## AlMoTaW(210) surface [Pmmm]
r2SCAN meta-GGA results
E_surf: 2.8 J m-2

## Cd3Cu2Ge2S8 [P-4]
HSE06 hybrid DFT results
computed smallest direct band-gap energy E_g,dir: 1.98 eV
computed E_g (with SOC): 1.97 eV

## CaV2O6·4H2O [P-1]
r2SCAN meta-GGA results
average volume per atom: 10 Å³/atom
lab value: volume 10.13 Å³/atom (298 K, diffraction)

## As4CaCs4In2 [Pccm]
r2SCAN meta-GGA results
total magnetic moment per atom: 0.0 Bohr magnetons per atom